{"compound": "In4Ga4SSe7", "space_group": "P3m1", "system": "+0.75% biaxial strain in the (0001) plane", "method": "PBE+D3(BJ)", "volume [Å³/atom]": 26.7}
{"compound": "InScPI", "space_group": "No. 99", "method": "r²SCAN", "density of states within about 0.2 eV of the Fermi level [states/eV per atom]": 0.064}
{"compound": "ordered In0.5Ga0.5P", "space_group": "No. 156", "system": "+1.2% biaxial strain in the (0001) plane", "method": "GFN1-xTB (tight binding)", "lowest optical phonon at the zone centre (negative if imaginary) [cm⁻¹]": 55.67}
{"compound": "CoNi2CuAl4", "space_group": "Pmmm", "method": "SevenNet-l3i5 (machine-learned potential)", "energy of formation [eV/atom]": -0.56}
{"compound": "rock-salt PbTe", "method": "GGA-PBEsol", "volume [Å³/atom]": 33.3, "measured": "volume 33.60 Å³/atom (diffraction)"}
{"compound": "BaLaCd10", "space_group": "No. 47", "method": "GGA-PBEsol", "volume [Å³/atom]": 24.9}
{"compound": "CaMgCd2Cl8", "space_group": "No. 10", "method": "HSE06@PBE", "calculated band gap [eV]": 5.13}
{"compound": "Cr2Mn2C", "space_group": "No. 123", "method": "PET-OMat-S (machine-learned potential)", "volume [Å³/atom]": 10.6}